| compound | space group | case | experiment | theory | volume per atom [Å3/atom] |
|---|---|---|---|---|---|
| Bi6Cd3Te2Cl8 | C2/m, #12 | spin-unpolarized | - | r2SCAN+rVV10 | 30.0 |
| 2H-BaMnO3 | P6_3/mmc, #194 | - | volume 13.54 Å³/atom (diffraction) | PBE | 13.8 |